[optB86b-vdW] SnO (Pmn21), +1.2% biaxial strain in the (010) plane (remark: without LO-TO splitting): highest zone-center phonon = 476 cm⁻¹
[PET-OMAD-S (machine-learned potential)] PbTiO3 (Pm-3m), at 8 GPa (remark: without LO-TO splitting): highest zone-center phonon = 514 cm⁻¹; vs experiment: PbTiO3 (tetragonal perovskite, P4mm) at ambient pressure: highest zone-centre phonon = 626.8 cm⁻¹ (ceramic, 300 K, unpolarised Raman)
[PET-OMat-S (machine-learned potential)] L12 scandium trialuminide (Pm-3m, no. 221), -0.75% isotropic strain within the (001) plane (remark: without LO-TO splitting): highest zone-center phonon = 338 cm⁻¹
[MACE-MPA-0 (machine-learned potential)] KScTi2O6 (Amm2) (remark: without LO-TO splitting): highest zone-center phonon = 790 cm⁻¹
[LDA] AgInCl4 (C2/m, no. 12), -0.75% isotropic strain within the (100) plane (remark: without LO-TO splitting): highest zone-center phonon = 294 cm⁻¹
[MACE-MPA-0 (machine-learned potential)] SiGe (Ama2) (remark: without LO-TO splitting): highest zone-center phonon = 396 cm⁻¹; vs experiment: Si0.5Ge0.5 (diamond-type random alloy, Fd-3m): highest zone-centre phonon = 490 cm⁻¹ (film, 300 K, Raman scattering)
[PBEsol] zinc-blende mercuric selenide, -1.2% isotropic strain within the (111) plane (remark: without LO-TO splitting): highest zone-center phonon = 130 cm⁻¹; vs experiment: unstrained HgSe (F-43m): highest zone-centre phonon = 133 cm⁻¹ (90 K, Raman scattering)
[SevenNet-0 (machine-learned potential)] CuAu-ordered GaP0.5As0.5, -3% isotropic strain within the (001) plane (remark: without LO-TO splitting): highest zone-center phonon = 332 cm⁻¹
[PET-OMat-S (machine-learned potential)] Zn2BVO6 (R3, no. 146) (remark: without LO-TO splitting): highest zone-center phonon = 1088 cm⁻¹
[PET-OMat-S (machine-learned potential)] alpha-lithium gallium oxide, -1.5% axial strain in the [0001] direction (remark: without LO-TO splitting): highest zone-center phonon = 560 cm⁻¹
[r²SCAN+rVV10] boron monoarsenide (BAs) (P-6m2, no. 187) (remark: without LO-TO splitting): highest zone-center phonon = 849 cm⁻¹; vs experiment: BAs (zinc blende, F-43m): highest zone-centre phonon = 698 cm⁻¹ (single crystal, 294 K, Raman spectroscopy)
[PBEsol] Ag2Ge2O3 (R-3m, no. 166), at 6 GPa (remark: without LO-TO splitting): highest zone-center phonon = 694 cm⁻¹